DFT results

## trigonal Li$_{2}$ZrF$_{6}$ (P-31m, #162)
MS0 results
calculated smallest valence-to-conduction band gap at the same k-point: 7.414 eV

## trigonal SrAg$_{2}$Se$_{2}$ (P-3m1, #164)
optB88-vdW results
calculated smallest valence-to-conduction band gap at the same k-point: 0.636 eV

## Ge3C5 (P1)
HISS+SOC results
remark: doubtful
calculated smallest valence-to-conduction band gap at the same k-point: 2.167 eV

## orthorhombic BaSrCdAs$_{2}$ (Cmc2$_{1}$, #36), -1% (001) biaxial strain
TASK results
calculated smallest valence-to-conduction band gap at the same k-point: 1.633 eV

## hexagonal BaCaBO$_{3}$F (P-6, #174)
DFT (PBEsol) results
calculated smallest valence-to-conduction band gap at the same k-point: 3.516 eV

## orthorhombic KBa$_{2}$AsO$_{5}$ (Immm, #71)
evGW@r²SCAN results
calculated smallest valence-to-conduction band gap at the same k-point: 4.749 eV

## monoclinic CsHBrI (Pm, #6)
DFT-LDA results
calculated smallest valence-to-conduction band gap at the same k-point: 3.696 eV

## CaAl2S4 (R-3m), +4.5% shear strain between [1-100] and [0001]
DD-PBE0 results
calculated smallest valence-to-conduction band gap at the same k-point: 3.276 eV
experiment: CaAl2S4 (Fddd): optical gap 4.83 eV (at 13 K, by optical absorption, on a single crystal)

## Cu4TiTe4 (I-42m), at 4 GPa
TPSS results
calculated smallest valence-to-conduction band gap at the same k-point: 1.214 eV

## rhombohedral CsSnSb (R3m, #160)
SCAN results
calculated smallest valence-to-conduction band gap at the same k-point: 0.348 eV

## monoclinic ordered Al$_{1.5}$Ga$_{0.5}$O$_{3}$ (Pc, #7), under uniaxial strain of -2% in the [010] direction
HISS results
calculated smallest valence-to-conduction band gap at the same k-point: 7.624 eV
experiment: Al1.5Ga0.5O3 (alloy, R-3c): band gap 7.88 eV (film, XPS energy-loss onset)

## tetragonal SrMg$_{2}$H$_{6}$ (P4/mmm, #123), external pressure of 12 GPa
DFT (PBEsol) results
calculated smallest valence-to-conduction band gap at the same k-point: 2.325 eV

## trigonal Al$_{3}$PSb$_{2}$ (P3m1, #156)
hybrid DFT (HSE06) results
calculated smallest valence-to-conduction band gap at the same k-point: 1.003 eV

## h-BN, -1.2% (0001) biaxial strain
GFN1-xTB (tight binding) results
calculated smallest valence-to-conduction band gap at the same k-point: 4.122 eV
experiment: BN (hexagonal (layered), P63/mmc): smallest direct gap 6.42 eV (film, 300 K, photocurrent excitation spectroscopy)

## tetragonal ordered Sc$_{0.875}$Ga$_{0.125}$N (I4/mmm, #139), same cell size and shape as Sc$_{7}$InN$_{8}$
hybrid DFT (HSE06) results
calculated smallest valence-to-conduction band gap at the same k-point: 1.220 eV

## tetragonal AgCuIn$_{2}$Te$_{4}$ (I-42m, #121), +2% biaxial strain in (001), no Poisson relaxation
hybrid DFT (HSE06) results
calculated smallest valence-to-conduction band gap at the same k-point: 0.596 eV
E(ε) − E(0): 7.365 meV/atom
average in-plane stress (σ$_{xx}$ + σ$_{yy}$)/2 (tensile > 0): 1.747 GPa

## orthorhombic ordered BaS$_{0.25}$Se$_{0.75}$ (Cmmm, #65), +2.4% (100) biaxial strain
hybrid DFT (HSE06) results
calculated smallest valence-to-conduction band gap at the same k-point: 2.865 eV

## As2Se3 (R-3m), +1.2% biaxial strain in the (0001) plane
optPBE-vdW results
calculated smallest valence-to-conduction band gap at the same k-point: 0.290 eV
experiment: unstrained As2Se3 (phase not stated): smallest direct gap 2.0 eV (single crystal, 300 K, optical absorption)

## Al₂InGaO₆ (P3̄m1), lattice parameters set to ScInAl₂O₆ values
HISS results
calculated smallest valence-to-conduction band gap at the same k-point: 5.450 eV

## Mg3Cd3Se2Te4 (P3m1)
GW (G0W0@r²SCAN) results
calculated smallest valence-to-conduction band gap at the same k-point: 2.050 eV

## cubic Tl$_{2}$SiCl$_{6}$ (Fm-3m, #225)
RS-DDH results
calculated smallest valence-to-conduction band gap at the same k-point: 5.600 eV

## trigonal RbCaSbCl$_{6}$ (P312, #149)
DFT (r2SCAN) results
calculated smallest valence-to-conduction band gap at the same k-point: 3.886 eV

## orthorhombic HfSiC$_{2}$ (Pmc2$_{1}$, #26), -1.2% (001) biaxial strain
TASK results
calculated smallest valence-to-conduction band gap at the same k-point: 0.971 eV

## rhombohedral ordered Sc$_{0.25}$Al$_{0.75}$N (R3m, #160), +1.5% (0001) biaxial strain
TASK results
calculated smallest valence-to-conduction band gap at the same k-point: 4.342 eV

## rhombohedral BaS (R3m, #160), same cell size and shape as SrS
rSCAN results
calculated smallest valence-to-conduction band gap at the same k-point: 2.604 eV
experiment: unstrained BaS (phase not stated): smallest direct gap 3.94 eV (2 K, at X)

## cubic K$_{2}$TaBiO$_{6}$ (Fm-3m, #225)
hybrid DFT (HSE06) results
calculated smallest valence-to-conduction band gap at the same k-point: 2.378 eV

## Hf2SnS5Se (P3m1)
HLE16 results
calculated smallest valence-to-conduction band gap at the same k-point: 1.493 eV

## rhombohedral KRhSe$_{2}$ (R3m, #160), -1.5% (0001) biaxial strain
TASK results
calculated smallest valence-to-conduction band gap at the same k-point: 1.589 eV

## trigonal Mg$_{2}$Al$_{2}$S$_{3}$Te$_{2}$ (P-3m1, #164), -2.4% biaxial strain in (0001), no Poisson relaxation
M06 results
calculated smallest valence-to-conduction band gap at the same k-point: 4.391 eV

## tetragonal BeGaAlTe$_{4}$ (I-4, #82), +1.6% biaxial strain in (001), no Poisson relaxation
evGW0@r²SCAN results
calculated smallest valence-to-conduction band gap at the same k-point: 2.727 eV

## orthorhombic HfZr$_{2}$GeO$_{8}$ (Cmm2, #35)
DFT-LDA results
calculated smallest valence-to-conduction band gap at the same k-point: 2.262 eV

## tetragonal MgZn$_{4}$SSe$_{4}$ (I-4m2, #119), under uniaxial strain of -2% in the [001] direction
DD-r²SCANH results
calculated smallest valence-to-conduction band gap at the same k-point: 3.195 eV